Computed values

4H-germanium by GFN1-xTB (tight binding) (remark: without LO-TO splitting) → highest-frequency Γ mode without LO–TO splitting 228 1/cm [expt.: Ge (diamond cubic, Fd-3m): highest zone-centre phonon = 300.5 cm⁻¹ (300 K, micro-Raman spectroscopy)]